Computed values

Q: What does optB88-vdW give for the (010) surface of ScIn4N5 (space group Cm) (3.5 Å film)?
A: The E_vac − E_VBM is 4.72 eV.

Q: What does PBEsol give for the (11-20) surface of MgCuP (space group P63mc) (9.9 Å film) (remark: doubtful: the cells may differ in a second way, such as a distortion that only some of them made, so their differences needn't come from the stated change)?
A: The E_vac − E_VBM is 4.00 eV.

Q: What does HISS give for the (100) surface plane of ordered In0.5Ga0.25Al0.25Te (space group C2) (7.0 Å thick layer)?
A: The E_vac − E_VBM is 5.74 eV.

Q: What does HSE06 give for a nanosheet of InSiTe3?
A: The E_vac − E_VBM is 5.70 eV.

Q: What does LDA give for a nanosheet of boron monoselenide (BSe) (space group Fmm2) (4-layer slab)?
A: The E_vac − E_VBM is 5.44 eV.

As measured, WS2 (R3m) has an ionisation energy of 5.74 eV (film, 1 layer).
Q: What does r²SCAN+rVV10 give for a sheet of 3R-WS2 (space group R3m) (2 layers) (remark: doubtful)?
A: The E_vac − E_VBM is 5.53 eV.

Task: estimate the HSE06 result for the (110) surface plane of tantalum mononitride (TaN) (space group I4_1md) (5.1 Å thick layer).
Answer: E_vac − E_VBM 3.30 eV

Q: What does HISS give for a nanosheet of manganese(II) fluorosulfate (MnS2O6F2) (space group P-3) (3-layer slab)?
A: The E_vac − E_VBM is 8.68 eV.